Calculated properties

Task: estimate the r2SCAN+rVV10 result for Cs2ScHfO3N in #11.
Answer: computed bandgap 3.1 eV

Task: estimate the HSE06 result for CsKSr2Mg8Al6Si2N16 in P2/m.
Answer: computed bandgap 3.7 eV

Task: estimate the HSE06 result for GeS2 in #137.
Answer: computed bandgap 2.3 eV
In experiments on GeS2 (phase not stated), the band gap is 3.4 eV.

Task: estimate the HSE06 result for Hf3Au4Sn4 in #31.
Answer: computed bandgap 0.0 eV

Q: What does HSE06 give for SrCa2CdS4 in #65?
A: The computed bandgap is 3.4 eV.

Task: estimate the HSE06 result for SrBeGeO4 in Cc.
Answer: computed bandgap 5.8 eV

Task: estimate the HSE06 result for CaLaLuHfO6 in Pc.
Answer: computed bandgap 6.2 eV

Q: What does r2SCAN give for Ir5Pt6Cu4 in #156?
A: The computed bandgap is 0.0 eV.

Task: estimate the vdW-DF3-opt2 result for In3Ta2S4 in #166.
Answer: computed bandgap 0.0 eV

Q: What does r2SCAN give for Hf16Zr7Ge8MoO64 in #111?
A: The computed bandgap is 1.6 eV.

Q: What does r2SCAN+rVV10 give for β-SbO2 in #15?
A: The computed bandgap is 2.9 eV.
In the lab, SbO2 (Pna21) shows a band gap of 3.26 eV (powder, UV-vis absorption at room temperature).

Task: estimate the HSE06 result for SrLa2GeTe2 in #164.
Answer: computed bandgap 0.3 eV

Task: estimate the G0W0 with spin-orbit coupling result for K6Pd3Br4Cl8 in #38.
Answer: computed bandgap 3.7 eV

Task: estimate the HSE06 result for NaNbO3 in #9.
Answer: computed bandgap 5.2 eV
In the lab, NaNbO3 (perovskite, Pbcm) shows a band gap of 3.3 eV.

Q: What does HSE06 give for Cs18Br19 in P2/m?
A: The computed bandgap is 3.2 eV.

Task: estimate the r2SCAN result for ScInB in #166.
Answer: computed bandgap 0.0 eV

Q: What does HSE06 give for Zn3PdO4 in #131?
A: The computed bandgap is 1.8 eV.

Task: estimate the HSE06 result for Ba2Ge3Si in #155.
Answer: computed bandgap 0.4 eV

Q: What does r2SCANh give for RbMoS2 in #11?
A: The computed bandgap is 1.6 eV.

Task: estimate the r2SCAN result for BaFe2B2 in I4/mmm.
Answer: computed bandgap 0.0 eV

Task: estimate the HSE06 result for CaCd(AsO4)(OH) in #58.
Answer: computed bandgap 4.3 eV

Q: What does HSE06 give for NaDyTe2 in #166 (remark: 4f levels left out)?
A: The computed bandgap is 1.8 eV.

Task: estimate the HSE06 result for MnGeO3(SO4) in #147.
Answer: computed bandgap 2.5 eV

Task: estimate the HSE06 result for TiW2O6 in #14.
Answer: computed bandgap 0.9 eV

Task: estimate the r2SCAN+D4 result for ScGeTe3 in #148.
Answer: computed bandgap 0.7 eV

Task: estimate the HSE06 result for KHC2O in #2.
Answer: computed bandgap 0.1 eV

Q: What does r2SCAN+rVV10 give for KLiY2Ge2S6 in P21/m?
A: The computed bandgap is 1.3 eV.

Task: estimate the HSE06 result for rock-salt YN in Fm-3m.
Answer: computed bandgap 1.1 eV
Measurements on it find a band gap of 1.5 eV.

Q: What does HSE06 give for Li2Cu2Mg2PH4Cl9 in #1?
A: The computed bandgap is 4.5 eV.

Task: estimate the HSE06 result for BaCaCdGa2GeO8 in #7.
Answer: computed bandgap 4.1 eV

Q: What does evGW0 give for As2O5 in #15?
A: The computed bandgap is 5.1 eV.

Task: estimate the HSE06 result for Ba3Ag2O5 in #63.
Answer: computed bandgap 1.2 eV